Simulation summary

Q: What does MACE-MPA-0+D3(BJ) (machine-learned potential) give for MgZn₆O₇ [No. 12]?
A: The heat of formation is -1.70 eV atom⁻¹.

Task: estimate the DFT-LDA result for ordered Sc₀.₅In₀.₂₅Ga₀.₂₅N [No. 47].
Answer: V/N 10.9 Å³ per atom

Q: What does r²SCAN+rVV10 give for Sn₄Si₄C₅Ge₃ [No. 6]?
A: The D(E) averaged from about 0.4 eV below to about 0.4 eV above EF is 0.119 states/eV per atom.

Task: estimate the DFT (PBE) result for Y2Fe2O3S3 [P-4m2].
Answer: net magnetic moment μ 0.43 μB per atom

Q: What does DFT (PBE) give for ordered PtGe₀.₂₅Si₀.₇₅ [No. 6] (+2.4% uniaxial strain along [100], other dimensions held)?
A: The calculated bandgap energy is 0.00 eV.

Task: estimate the AM05 result for Nb₄CN₃ [No. 65] (+1.12% shear strain between [001] and [010]).
Answer: calculated bandgap energy 0.00 eV

Task: estimate the DFT (PBEsol) result for rock-salt AgCl.
Answer: V/N 20.4 Å³ per atom
Experimentally, it has a volume of 21.33 Å³/atom (diffraction).

Task: estimate the DFT (PBEsol) result for Al2TiO5 [Cmc21] (+2% uniaxial strain along [010]).
Answer: distance from titanium to the furthest atom in its first coordination sphere 2.172 Å and ⟨ε⊥⟩ -0.493 %